Calculated properties

Within PET-OMAD-S (machine-learned potential), Zr2PtRuSi2 (Pmn21) is found to have a volume of 15.9 Å3/atom.

MoTa₂N₃ (R32) (+2% strain applied along the [0001] axis) was studied in PET-MAD-S 1.6 (machine-learned potential), where its strain energy equals 6.065 meV atom⁻¹ and its uniaxial stress (tension positive) equals 9.063 GPa.

Within DFT-HSE06, ScCeSi (I4/mmm) (under biaxial strain of -3% in the (001) plane) (remark: doubtful) is found to have a volume of 23.8 Å3/atom. Experimentally, unstrained ScCeSi (I4/mmm) has a volume of 24.26 Å³/atom (diffraction).

Co₂IrLa (C2/m) was studied in DFT-r2SCAN, where its calculated VBM–CBM gap equals 0.00 eV.

RbScPH (P63mc) was studied in DFT-PBEsol, where its harmonic average of the effective mass of holes over crystal directions equals 1.922 m_e, its G_Hill equals 12.42 GPa, its polycrystalline Young's modulus (Hill) equals 32.91 GPa, its elastic constant C11 equals 50.28 GPa and its elastic constant C12 equals 30.42 GPa.

Al6N2P3As (P3m1) was studied in DFT-PBEsol, where its G_Hill equals 42.47 GPa, its polycrystalline Young's modulus (Hill) equals 111.4 GPa, its elastic constant C11 equals 149.0 GPa, its elastic constant C12 equals 71.66 GPa, its elastic constant C13 equals 61.23 GPa and its elastic constant C33 equals 207.0 GPa.

Within DFT-PBEsol, Ti₂Hf₂N₃ (I4/mmm) is found to have a lowest ω_opt(Γ) (< 0 if imaginary) of 164.2 cm^-1, a phonon-limited basal-plane resistivity at 300 K of 35.18 micro-ohm cm, a phonon-limited resistivity along the c axis at 300 K of 32.96 micro-ohm cm, an electron-phonon coupling parameter of 0.470 and an electron MFP at 300 K of 4.888 nm.

In₃ZrHf₂Mg₆ (C2/m) was studied in DFT-r2SCAN, where its density ρ equals 6.142 g/cm^3, its ⟨d_NN⟩ equals 3.060 Å, its unit-cell edge length a equals 10.90 Å, its lattice parameter b equals 6.126 Å, its cell length c equals 7.604 Å and its conventional unit-cell parameter β equals 92.08 °.

Within DFT-PBEsol, ordered Mg₀.₅Hg₀.₅F₂ (P4/mmm) is found to have a median of the optical transition energies of 10.01 eV.

Within DFT-PBEsol, Na4GaI2Cl3 (Cm) is found to have a mean high-frequency relative permittivity of 3.579 and a long-wavelength refractive index n_∞ averaged over polarisation directions of 1.892.

Within DFT (LDA), Al₃Mn₄Si (P4/mmm) (under biaxial strain of +1.5% in the (001) plane) is found to have a density of states N(E) averaged over approximately E_F ± 0.2 eV of 0.959 states/eV per atom, a spin polarization around the Fermi energy of -58.47 % and a largest single-site spin moment (m_max) of 1.807 μB.

Within DFT-r2SCAN, LiMgSc2Pt2 (P-1) is found to have a density ρ of 7.958 g/cm^3, a ⟨d_NN⟩ of 2.711 Å, an average distance from Mg to its 12 nearest neighbors of 2.925 Å and an average distance from Li to its 12 nearest neighbors of 2.902 Å.

Within PET-OMAD-S (machine-learned potential), Al₇Ag (Cmmm) is found to have a volume of 16.3 Å3/atom.

ZnCu₂I₄ (I4̄2m) was studied in PET-MAD-S 1.6 (machine-learned potential), where its volume equals 31.0 Å3/atom.

ordered Sc₃Al₀.₅Ga₀.₅N (Fm3̄m) was studied in PET-OMat-S (machine-learned potential), where its lowest ω_opt(Γ) (< 0 if imaginary) equals 110.5 cm^-1.

Within HSE03, TaB (Cmcm) (+3% shear strain between [100] and [010]) is found to have a lowest ω_opt(Γ) (< 0 if imaginary) of 165.8 cm^-1.